{"compound": "hexagonal magnesium nickel boride (MgNi₃B₂)", "space_group": "P6₂22, no. 180", "method": "r²SCAN, Reuss's bound at 300 K", "BR (300 K, r2SCAN) [GPa]": 197}
{"compound": "tetragonal intermetallic MgHfZr", "space_group": "P4/nmm, no. 129", "method": "r²SCAN, Reuss's bound at 300 K", "BR (300 K, r2SCAN) [GPa]": 67.2}
{"compound": "rhombohedral sodium lanthanum sulfide (NaLaS₂)", "space_group": "R3̄m, no. 166", "method": "r²SCAN, Reuss's bound at 300 K", "BR (300 K, r2SCAN) [GPa]": 36.4}
{"compound": "wurtzite BP", "space_group": "P63mc", "measured": "BP (zinc blende, F-43m): bulk modulus 173 GPa (elastic measurements)", "method": "r²SCAN, Reuss's bound at 300 K", "BR (300 K, r2SCAN) [GPa]": 165}
{"compound": "tetragonal intermetallic Na₂Pd₄TlIn", "space_group": "P4/mmm, no. 123", "method": "r²SCAN, Reuss's bound at 300 K", "BR (300 K, r2SCAN) [GPa]": 82}
{"compound": "trigonal iron cobalt silicide (Fe₅Co₄Si₃)", "space_group": "P3m1, no. 156", "method": "r²SCAN, Reuss's bound at 300 K", "BR (300 K, r2SCAN) [GPa]": 220.4}
{"compound": "orthorhombic vanadium oxide (VO)", "space_group": "Pmmn, no. 59", "method": "r²SCAN, Reuss's bound at 300 K", "BR (300 K, r2SCAN) [GPa]": 177.6}
{"compound": "rhombohedral BaSiF₆", "space_group": "R3̄m, no. 166", "method": "r²SCAN, Reuss's bound at 300 K", "BR (300 K, r2SCAN) [GPa]": 55}